First-principles data

At the GGA-PBE level, a neutral Zr vacancy in Zr2CO in R-3m (28-atom cell, from the pure elements) (remark: doubtful: it includes the strain energy of another functional's geometry) shows a formation energy of 2.88 eV.
According to rev-vdW-DF2, Hf_Sc in LiSc2Ga2 intermetallic in P4/mbm, #127 (substitution level 1/12) (remark: doubtful: it includes the strain energy of another functional's geometry) has a substitution energy of 0.35 eV.
At the GGA-PBE level, the (100) surface of SnCO4 in I-4 (9.7 Å film) shows a surface energy of -0.29 J/m2.
According to GGA-PBE, the (100) surface of α-cristobalite SiO2 in P43212 (10.2 Å film) has an ionization energy of 7.15 eV. In experiments on SiO2 (amorphous), the ionisation energy is 9.4 eV.
At the GGA-PBEsol level, the (11-20) surface of InYAl2N4 in P3m1 (5.1 Å film) shows an ionization energy of 4.10 eV.
At the r²SCAN+D3(BJ) level, neutral V_Te (site 9 of 9) in BiSbTe3 in P1, #1 (supercell size: 30 atoms, reference: pure elements) (remark: doubtful: it includes the strain energy of another functional's geometry) shows a formation energy of 1.53 eV.
At the rigid-ion Morse (force field) level, GeTiO4 in Cmmm, #65 shows a volume of 9.9 Å³/atom.
At the PBE+D3 level, the (110) facet of SiCO4 in C222_1, #20 (film thickness 4.5 Å) shows a calculated smallest direct gap of 6.450 eV.
At the r2SCAN meta-GGA level, a two-dimensional crystal of WSSe in R3m, #160 (2 ML) shows a hole mass (harmonic mean over directions) of 1.067 m_e.
According to PET-OMat-S (machine-learned potential), tetragonal Nb4N3 has a formation energy of -0.94 eV/atom.
At the DFT-LDA level, the (110) facet of B2 ruthenium monoaluminide in Pm-3m, #221 (film thickness 6.3 Å) shows a calculated band gap of 0.00 eV. Experimentally, bulk RuAl (Pm-3m) has a band gap of 0 eV (metallic, no gap).
According to r²SCAN+rVV10, a two-dimensional crystal of Sn2PtS3Se3 in Cm, #8 (1-layer) has a formation energy of -0.44 eV/atom.
At the WC level, ordered Sn1.5Si1.5N4 in Pm, #6 shows a calculated band gap of 1.45 eV.
According to GGA-PBE, neutral V_Te (next to 1 Au and 3 Ga) in gold gallium telluride AuGaTe2 in P3m1, #156 (supercell size: 36 atoms, reference: pure elements) (remark: doubtful: it includes the strain energy of another functional's geometry) has a formation energy of 0.43 eV.
According to GGA-PBE, the (10-10) surface of Ti2CN in P-3m1 (7.8 Å film) has a mean distance to the nearest neighbour of 2.084 Å, a distance between the film's outermost nuclei of 6.353 Å and a shortest distance between two atoms of 2.047 Å.
According to SCAN, neutral Te_Se in a sheet of BiSbSeTe2 (supercell size: 35 atoms, reference: pure elements) (remark: doubtful: it includes the strain energy of another functional's geometry) has a formation energy of 0.42 eV.
According to GGA-PBEsol, scheelite lutetium vanadate has a volume of 11.2 Å³/atom. Measurements on LuVO4 (I41/amd) find a volume of 12.80 Å³/atom (298 K, diffraction).
According to GGA-PBEsol, Cu4OSe in P-43m (remark: doubtful) has a static dielectric constant of 9.3.
At the GGA-PBE level, C_N in titanium indium nitride Ti2InN in P6_3/mmc, #194 (substitution level 1/8) (remark: doubtful: it includes the strain energy of another functional's geometry) shows a substitution energy of 1.60 eV.
At the GGA-PBE level, neutral Al_Ni in NiAl5 intermetallic in Cmmm, #65 (supercell of 36 atoms) shows a mean outward shift of the defect site's first shell of neighbours of 0.066 Å and a largest shift of a host atom of 0.077 Å.
At the GGA-PBE level, the (11-20) facet of lanthanum copper germanide LaCuGe in P6_3/mmc, #194 (film thickness 6.4 Å) shows a calculated band gap of 0.00 eV.
At the GGA-PBE level, the (100) facet of titanium platinum germanide TiPtGe2 in Pmn2_1, #31 (film thickness 3.7 Å) (remark: doubtful: the gap is so narrow that the bands may be crossed or inverted) shows a calculated smallest direct gap of 0.085 eV.
According to DFT-LDA, N_C (next to 3 Nb and 1 Si) in NbSiC2 in P6_3mc, #186 (substitution level 1/16) has a lattice constant a of 3.157 Å, a lattice constant c of 11.00 Å, a mean distance from the doped site to its 4 nearest neighbours of 1.968 Å and a change in volume per atom of -0.501 %.
According to SCAN, Ta3Nb3W2 in Pmmm has a density of states within about 0.4 eV of the Fermi level of 1.075 states/eV per atom.
At the HSE06 hybrid DFT level, ordered Mg0.5Zn0.5O in P4/mmm, #123 shows a calculated band gap of 3.23 eV. When Mg0.5Zn0.5O (alloy) is measured, the band gap is 4.5 eV (film).
At the GGA-PBEsol level, a thin film exposing the (110) face of copper (Cu) (~9 Å thick, outermost Cu replaced by Au) shows a work function of 4.91 eV.
At the GGA-PBE level, the (010) facet of titanium orthosilicate (TiSiO4) in Cmmm, #65 (film thickness 12.5 Å) shows an ionization energy of 7.61 eV.
At the r2SCAN meta-GGA level, Mg2AgAu in P4/mmm shows a density of states within about 0.4 eV of the Fermi level of 0.276 states/eV per atom.
According to DFT-LDA, the chromium telluride Cr5Te8 in P-3m1, #164 has a density of states within about 0.4 eV of the Fermi level of 0.537 states/eV per atom, a spin polarisation near the Fermi level of 58.49 % and a largest spin moment on one atom of 2.876 μB.
At the GGA-PBE level, the (110) facet of fcc elemental lithium (film thickness 7.6 Å) shows a calculated band gap of 0.00 eV. In experiments on bulk Li (phase not stated), the band gap is 0 eV (a metal, no gap).
According to PBE0, P_S (site 5 of 5) in ordered SnS1.75Se0.25 in Pm, #6 (P doping level: 7.14%) has a calculated widest gap near the Fermi level of 1.019 eV and a calculated gap between filled and empty levels of 0.000 eV.
At the HSE06@PBE level, ordered In0.5Ga0.25Al0.25N in P3m1, #156 shows a calculated widest gap near the Fermi level of 1.427 eV and a calculated gap between filled and empty levels of 1.427 eV.